1. PbGeS₂ in Pmc2₁: HSE06+D3 calculated least direct gap 1.71 eV, density 6.46 g/cm³, energy above competing phases 23 meV/atom
2. LaMgSn₂ in I-42m, pH: 7: a Pourbaix diagram (r2SCAN, with tabulated energies of ions and oxides) driving force to decompose in water at pH 7 and 1.23 V 6.20 eV per atom, share of its atoms other than O and H that dissolve or leave as gas at pH 7 and 1.23 V 50 %, volume of the solids with oxygen that it turns into at pH 7 and 1.23 V, over its own 0.7
3. Ag2Te4O11 in P-1: HSE06 hybrid DFT calculated band gap 2.81 eV
4. Tb₂Pd₅Ge₂ in P4/mmm: r2SCAN meta-GGA energy of formation -0.90 eV per atom
5. RhTaO4 in I41md: DFT (PBEsol) change of the gap with temperature near 300 K at a fixed lattice -0.484 meV/K, electronic permittivity in PBEsol 9.30, static permittivity in PBEsol 26.0, mean energy of the polar phonons in PBEsol 47 meV
6. HfO₂ in Pbcn: HSE06 hybrid DFT calculated least direct gap 6.47 eV [experiment: HfO2 (phase not stated): smallest direct gap = 5.9 eV]
7. RhCu₆ in R-3m: r2SCAN meta-GGA net moment 0.00 μB per atom
8. Tl₂Ca₃Br₈ in C2/m: r2SCAN+rVV10 volume 36.1 Å³ per atom
9. MgHgSn₂As₄(121) surface in I-4: r2SCAN+rVV10 surface energy 0.67 J/m²
10. Sr₈Sb₅Cl in I-4, neutral missing Sr atom (v_Sr), Sr-rich chemical potentials: r2SCAN+rVV10 defect formation energy 3.22 eV
11. L21 Ru₂TiSn: r2SCAN meta-GGA volume 15.3 Å³ per atom
12. V6C5 in P3112, dilute Mn solute: DFT (PBEsol) heat of solution of Mn on V's site 0.39 eV, heat of solution of Mn on V's site at saturation 0.59 eV, change of volume by one atom of Mn on V's site -1.0 Å³